Compound  Symmetry  Case  Method  Remark  Result  experimental value
c-Hf3N4  -  -  PBE+D3  -  polycrystalline shear modulus G 139 GPa; polycrystalline Young's modulus E 349 GPa; isotropic Poisson's ratio 0.255; elastic constant C11 438 GPa; elastic constant C12 137 GPa; elastic constant C13 137 GPa  -
Cs2AgF4  Cmce  -  r²SCAN0  -  theoretical band-gap energy 3.89 eV  Cs2AgF4 (phase not stated): optical gap = 2.2 eV (charge-transfer absorption, optical absorption)
Cu2Sc  No. 139  -  vdW-DF3-opt2  -  formation energy -0.29 eV atom⁻¹  -
fcc Pd  -  -  revPBE  -  spin moment per Pd atom 0.28 μ_B  -
MgAl2O4 spinel  Fd-3m  on the r2SCAN+D4 structure  r2SCAN meta-GGA  of the electrons alone, at long wavelengths  index of refraction (n) 1.70; double refraction 0.000  refractive index = 1.72 (mean index)
EuTiO3  Pm-3m  -  HSE06+D3  of the electrons alone, at long wavelengths  index of refraction (n) 2.68; double refraction 0.000  -
nine-layer rhombohedral BaO3Ru  -  -  revTPSS  -  volume 13.7 Å^3/atom  volume = 13.78 Å³/atom (diffraction)
livingstonite HgS8Sb4  -  -  HSEsol  -  lattice parameter a 21.409 Å; unit cell dimension b 3.973 Å; unit cell dimension c 30.020 Å; β 103.95 °  -
CuGd2O4  No. 139  -  r²SCANh  -  lattice parameter a 3.878 Å; unit cell dimension c 11.839 Å  a = 3.89, c = 11.85 Å (tetragonal)
Fe4O5  Cmcm  -  LAK  -  net magnetic moment μ 0.49 μB/atom  -
cadmium thiogallate (CdGa2S4)  -  geometry optimized with r2SCAN  G₀W₀@PBE  -  theoretical smallest direct gap 3.43 eV  smallest direct gap = 3.25 eV (thiogallate, 300 K, forbidden transition, optical)
rock-salt KBr  Fm-3m  on the r2SCAN+rVV10 structure  HSE06 hybrid DFT  -  theoretical smallest direct gap 5.68 eV  band gap = 7.4 eV
ClNaO3  No. 198  -  optB88-vdW  -  elastic constant C33 61.4 GPa; elastic constant C44 13.5 GPa; elastic constant C66 13.5 GPa  C44 = 11.6 GPa (cubic, single crystal, 298 K)
HoIr  No. 221  -  r2SCAN meta-GGA  4f moments left out  spin moment per Ir atom 0.19 μ_B  -
Heusler GeMnRh2  No. 225  -  DFT (PBE)  -  spin moment per Mn atom 3.56 μ_B  -
beta-GeS2  No. 14  -  B3LYP  it relaxed far from the starting structure  lattice parameter a 6.955 Å; unit cell dimension b 16.895 Å; unit cell dimension c 21.074 Å; β 90.93 °  a = 6.695, b = 16.037, c = 11.423 Å (monoclinic layered, single crystal, 300 K, single-crystal X-ray diffraction, on the paper's own axes)
B2Bi2O7Zn  No. 32  -  HSEsol  -  optical permittivity ε_opt 4.09  -
calcite-type BFeO3  -  -  r²SCAN+U  with HSE06's ε∞  highest zone-centre mode frequency (LO/TO splitting included) 1377 cm⁻¹  -
O4PSm  No. 14  -  revPBE  -  static relative permittivity 13.4  static permittivity = 11.1 (ceramic, microwave frequency)
chalcopyrite CuGaS2  -  -  OFR2  without LO-TO splitting  top zone-centre optical mode 358 cm⁻¹  highest zone-centre phonon = 372 cm⁻¹ (chalcopyrite, Raman spectroscopy)
CdI2-type Br2Co  -  geometry from r2SCAN+U with rVV10 dispersion  LC-ωPBE  -  theoretical smallest direct gap 8.65 eV  Br2Co (P-3m1): band gap = 3.0 eV (film, 1 layer, scanning tunnelling spectroscopy)
cubic CaZrO3  Pm-3m  -  DFT (PBE)  -  lattice parameter a 4.135 Å  a = 4.02 Å (diffraction)
rock-salt PbTe  Fm-3m  on the r2SCAN+rVV10 structure  r²SCAN+rVV10 with independent particles and HSE06's gap  -  optical permittivity ε_opt 22.1  electronic permittivity = 33 (cubic)
Br2Fe  No. 164  geometry from r2SCAN+U with rVV10 dispersion  r²SCAN+U+rVV10 with independent particles and r²SCAN+U+rVV10's gap, at long wavelengths  -  index of refraction (n) 2.07; double refraction 0.101  -
RbSc(SeO3)2  P63mc  -  r2SCAN meta-GGA  -  volume 16.8 Å^3/atom  volume = 16.57 Å³/atom (298 K, diffraction)
I6Pb5S2  No. 12  lattice parameters and atomic positions from r2SCAN+rVV10  G₀W₀@r²SCAN  -  theoretical band-gap energy 2.79 eV  optical gap = 2.0 eV (approximate value, reflection spectra)
iron pyrite (FeS2)  -  -  HSE06 hybrid DFT  -  volume 13.3 Å^3/atom  volume = 13.25 Å³/atom (295 K, diffraction)
dimorphite (As4S3)  Pnma  -  rVV10  -  theoretical band-gap energy 1.65 eV  -
La5Si3  I4/mcm  -  LAK  -  spin moment per La atom 0.39 μ_B  -
B4 OZn  -  -  revPBE+D3  of the electrons alone, at long wavelengths  index of refraction (n) 2.24; double refraction 0.0166  refractive index = 2.008 (298 K), size of the birefringence = 0.016 (hexagonal, at 589 nm)
HoN  No. 225  -  HSEsol  -  volume 13.9 Å^3/atom  volume = 14.47 Å³/atom (diffraction)
full-Heusler Co2SiTi  -  -  HSE06+D3  -  formation energy -0.82 eV atom⁻¹  formation enthalpy = -245 kJ/mol (give or take 0.018, at 298 K, by direct synthesis calorimetry)